formula; symmetry; case; method; remark; net moment [μB per atom]; experiment
Mn2CuSn; Ama2; (100) surface, 8.6 Å film; DFT-LDA; -; 1.53; -
KMnS₂(001); C2/c; film 9.7 angstroms in thickness; DFT (PBE); doubtful; 0.50; -
LiLaVO₄(100); P4/nmm; film 5.7 angstroms in thickness; r2SCAN meta-GGA; -; 0.14; -
NiCr₂Te₄; C2/m; -; DFT (PBE); -; 0.76; -
Mn₂FeCoNi₁₂; I4/mmm; -; DFT (PBEsol); -; 1.18; -
MnNiTe₂(10-10); P-3m1; film 10.4 angstroms in thickness; DFT (PBEsol); -; 0.83; -
RuCo; R-3m; (11-20) surface, 5.2 Å film; DFT (PBEsol); "not the ground state; doubtful"; 0.73; -
TiNbO₄; I-4m2; -; DFT (PBEsol); -; 0.11; -
FeCo₂(11-20); P-6m2; film 7.3 angstroms in thickness; r2SCAN meta-GGA; -; 2.19; -
MoFe2B4; -; (001) film, about 12 Å thick; DFT (PBEsol); -; 0.31; -
PdNi₃; Pmmm; -; DFT (PBEsol); -; 0.57; Ni0.75Pd0.25 (alloy, Fm-3m): saturation moment per atom = 0.59 μB
VF₃; R-3c; -; DFT (PBEsol); -; 0.50; -
TiVO₄; Cmmm; -; RPBE; -; 0.17; -
L10 PdNi(110); P4/mmm; film 7.5 angstroms in thickness; r2SCAN+rVV10; -; 0.62; -
Ag₂FeNi₃O₈; R-3m; -; PBE+U; -; 0.43; -
CoCu; P-6m2; -; DFT (PBEsol); -; 0.84; -
hexagonal close-packed Ni; -; -; vdW-DF-cx; -; 0.64; Ni (Fm-3m): saturation moment per atom = 0.6 μB (bulk value)
MnSnSb2O8; C2/m; -; DFT (PBE); -; 0.39; -
Ce₂BiO₂; I4/mmm; -; DFT (PBEsol); -; 0.21; -
CoNiSi₂(110); Pmm2; film 6.5 angstroms in thickness; DFT (PBEsol); -; 0.01; -
MnFeAl₂Sn₂(001); P-4m2; film 6.0 angstroms in thickness; DFT (PBE); -; 0.50; -
NbMn; -; (010) film, about 11 Å thick ({110} on the underlying cubic axes), with V for the outermost Mn; DFT (PBE); -; 0.11; -
L12 Ni3Mn; Pm-3m; (111) surface, 4.0 Å film; DFT (PBE); -; 1.39; -
Fe2CoAg; Pmmm; (110) surface, 8.6 Å film; DFT (PBE); -; 1.84; -